DFT results

revTPSS gives C14 YOs2 (space group P6_3/mmc, no. 194) a unit cell dimension a of 5.262 Å and a lattice constant c of 8.814 Å. Experiment gives YOs2 (P63/mmc) a = 5.307, c = 8.79 Å (hexagonal Laves C14, MgZn2-type, 300 K, powder XRD).
PBE gives NaAlGe (space group P4/nmm, no. 129) an enthalpy of formation of -0.20 eV atom⁻¹.
revPBE gives FeGa3 (space group P4_2/mnm, no. 136) a longitudinal wave velocity vl of 5.22 km s⁻¹, a vT of 3.09 km s⁻¹ and a Debye characteristic temperature of 399 K. In the lab, it shows a Debye temperature of 382 K (single crystal, calorimetric, T^3 term of heat capacity below 3 K).
r2SCAN+D4 gives C14 Laves phase TiCr2 an enthalpy of formation of 0.10 eV atom⁻¹.
PBE0 predicts that α-Bi has a Debye characteristic temperature of 131 K. When it is measured, the Debye temperature is 119 K (0 K).
r2SCAN+rVV10 gives NaBrO3 (space group P2_13, no. 198) an enthalpy of formation of -0.66 eV atom⁻¹. In experiments on it, the formation enthalpy is -334.1 kJ/mol (298.15 K, National Bureau of Standards evaluation of thermochemical measurements).
rVV10 gives MnP-type PdGe (space group Pnma, no. 62) an enthalpy of formation of -0.39 eV atom⁻¹.
SCAN predicts that Ba-I has a unit cell dimension a of 5.055 Å. Experimentally, it has a = 5.028 Å (bcc).
PBE0 gives ZnCr2Se4 (space group Fd-3m) a calculated lowest direct bandgap of 2.01 eV. In experiments on it, the optical gap is 1.28 eV (spinel, optical measurement).
revPBE predicts that C15 LaPt2 (space group Fd-3m) has an enthalpy of formation of -1.06 eV atom⁻¹.
r2SCAN+rVV10 with independent particles and HSE06's gap predicts that BiTeI (space group P3m1, no. 156) (on the r2SCAN+rVV10 structure) has a clamped-ion dielectric permittivity ε(∞) of 11.3. As measured, it has an electronic permittivity of 19 (in the basal plane).
revPBE+D3 gives PtSe2 (space group P-3m1, no. 164) a unit cell dimension a of 3.759 Å and a lattice constant c of 4.684 Å. When PtSe2 (P-3m1) is measured, a = 3.72, c = 5.06 Å (CdI2 type (C6)).
HSE06+D3 gives Bi2Hg3S2Cl8 (space group C2/m, no. 12) a unit cell dimension a of 12.942 Å, a lattice parameter b of 7.380 Å, a lattice constant c of 9.209 Å and a lattice angle β of 117.25 °. In the lab, it shows a = 12.938, b = 7.383, c = 9.261 Å (on the paper's own axes).
r2SCANh gives Nb4AlC3 MAX phase a unit cell dimension a of 3.137 Å and a lattice constant c of 24.181 Å. In the lab, it shows a = 3.12, c = 24.12 Å (MAX phase).
vdW-DF-cx gives Li2Pd3B (space group P4_332, no. 212) an enthalpy of formation of -0.42 eV atom⁻¹.
RPBE predicts that antifluorite Li2Se (space group Fm-3m) has a unit cell dimension a of 6.089 Å. Experimentally, Li2Se (Fm-3m) has a = 6.002 Å (antifluorite).